Calculated properties

crystal & space group & case & theory & remark & result & measured \\
\hline
ordered CsSr$_{0.5}$Ca$_{0.5}$Cl$_3$ & No. 225 & - & r2SCAN+rVV10 & - & mass density 3.04 g/cm³; E$_{hull}$ (compound itself excluded from the hull) 17 meV/atom; cohesive energy E$_c$ 4.04 eV atom⁻¹ & - \\
TiZn$_3$Ga$_2$ & No. 123 & - & r2SCAN & - & K$_0$ 107 GPa & - \\
GdAu$_3$ & No. 225 & - & PBE & - & mass density 14.81 g/cm³; E$_{hull}$ (compound itself excluded from the hull) 40 meV/atom; cohesive energy E$_c$ 3.87 eV atom⁻¹; Fermi-level density of states 0.45 per eV per atom & - \\
NaFe(SeO$_4$)$_2$ & No. 12 & - & r2SCAN & - & largest local moment 3.93 Bohr magnetons; volume magnetization μ$_{0M}$ 0.00 T & - \\
Fe$_2$Be & No. 140 & - & r2SCAN & - & largest local moment 2.67 Bohr magnetons; volume magnetization μ$_{0M}$ 1.87 T; magnitude of the spin polarization at the Fermi level 34 %; min(E$_{non}$-FM) − E$_{FM}$ 179 meV per magnetic atom & - \\
cryolite-type sodium hexafluorochromate(III) & - & - & r2SCAN+U & - & formation energy from the elements -3.08 eV atom⁻¹ & - \\
ZnBe2N2 & P63mc & - & HSE06 & - & average volume per atom 8.2 Å³ per atom & - \\
URhGe$_2$ & No. 71 & - & r2SCAN & - & average volume per atom 19.2 Å³ per atom & - \\
MnFe$_4$Al$_8$ & No. 139 & - & r2SCAN & - & mass density 4.54 g/cm³; E$_{hull}$ (compound itself excluded from the hull) 46 meV/atom; cohesive energy E$_c$ 4.11 eV atom⁻¹; Fermi-level density of states 0.41 per eV per atom & - \\
ScTiFe$_2$ & No. 225 & - & r2SCAN & - & mass density 5.58 g/cm³; cohesive energy E$_c$ 4.52 eV atom⁻¹; Fermi-level density of states 1.239 per eV per atom & - \\
Rb2KSc(BO3)2 & P-3m1 & - & HSE06 & - & computed band gap E$_g$ 4.94 eV & - \\
PbEuZr$_2$O$_6$ & No. 44 & - & r2SCAN & - & K$_0$ 161 GPa & - \\
Cu$_2$ZnO$_3$ & No. 22 & double counting: fixed, kelvin: 600 & PBEsol+DMFT at 600 K with no U on the anions and a fixed double counting, paramagnetic & - & gap in the paramagnetic DMFT spectral function 0.0 eV; DMFT mass renormalization 1.8; Sommerfeld coefficient γ per formula unit from DMFT 5.8 mJ/(mol K²); maximum persistent local magnetic moment along one axis in the paramagnetic state (DMFT) 0.2 Bohr magnetons; largest DMFT instantaneous on-site magnetic moment (z component) 0.73 Bohr magnetons & - \\
NbVO4 & P212121 & - & r2SCAN+rVV10 & - & formation energy from the elements -2.83 eV atom⁻¹ & - \\
Heusler ScCu$_2$In & - & - & r2SCAN & - & average volume per atom 16.1 Å³ per atom & volume = 16.09 Å³/atom (diffraction) \\
Ti2MoCo9 & R3m & - & r2SCAN & - & largest local moment 1.53 Bohr magnetons; volume magnetization μ$_{0M}$ 0.63 T; magnitude of the spin polarization at the Fermi level 42 % & - \\
CoNbF6 & P-1 & - & r2SCAN+U & - & computed minimum direct energy gap 0.73 eV & - \\
Li$_8$O(BO$_3$)$_2$ & No. 15 & - & r2SCAN & - & average volume per atom 8.4 Å³ per atom & - \\
Pb$_2$IF$_3$ & No. 63 & - & r2SCAN & - & mass density 6.72 g/cm³; E$_{hull}$ (compound itself excluded from the hull) 40 meV/atom; cohesive energy E$_c$ 3.67 eV atom⁻¹ & - \\
K₂ThF₆ & P-62m & - & r2SCAN+rVV10 & - & mass density 5.06 g/cm³; E$_{hull}$ (compound itself excluded from the hull) -34 meV/atom; cohesive energy E$_c$ 5.43 eV atom⁻¹ & density = 4910 kg/m³ (hexagonal) \\
Sr-122 (SrFe$_2$As$_2$) & No. 139 & - & r2SCAN & - & average volume per atom 20.0 Å³ per atom & volume = 19.04 Å³/atom (diffraction) \\
ThS$_2$I$_2$ & No. 12 & - & HSE06 & - & computed band gap E$_g$ 3.03 eV & - \\
Li$_2$PdBi & No. 216 & - & PBE & - & formation energy from the elements -0.52 eV atom⁻¹ & - \\
RbKSe & No. 216 & - & G0W0 from r2SCAN & - & offset of the lowest direct bandgap above the fundamental bandgap in one-shot GW before excitonic corrections 0.22 eV & - \\
KCoO$_2$ & No. 154 & - & r2SCAN+U & - & average volume per atom 15.5 Å³ per atom & KCoO2 (P4/nmm): volume = 14.36 Å³/atom (diffraction) \\
EuH$_2$S$_2$ & No. 11 & - & r2SCAN+rVV10 & - & mass density 3.88 g/cm³; E$_{hull}$ (compound itself excluded from the hull) 66 meV/atom; cohesive energy E$_c$ 3.70 eV atom⁻¹ & - \\
Ba$_2$RhO$_4$ & No. 139 & - & r2SCAN & - & formation energy from the elements -2.15 eV atom⁻¹ & - \\
potassium tetraperoxovanadate (K$_3$V(O$_2$)$_4$) & No. 121 & - & r2SCAN & the crystal is unstable & O$_2$ release energy -1.35 eV per molecule & - \\
Ba2Mg17 & R-3m & - & r2SCAN & - & formation energy from the elements -0.07 eV atom⁻¹ & - \\
KLiCdTe$_2$ & No. 119 & - & r2SCAN+rVV10 & - & mass density 4.48 g/cm³; E$_{hull}$ (compound itself excluded from the hull) -23 meV/atom; cohesive energy E$_c$ 2.77 eV atom⁻¹ & - \\
Cd2Co3O8 & P-1 & - & r2SCAN+U & the magnetic order is undecided & largest local moment 0.97 Bohr magnetons; volume magnetization μ$_{0M}$ 0.08 T; min(E$_{non}$-FM) − E$_{FM}$ -5 meV per magnetic atom & - \\
Li2SrTiSe4 & Fddd & no spin & PBE & - & average volume per atom 25.4 Å³ per atom & - \\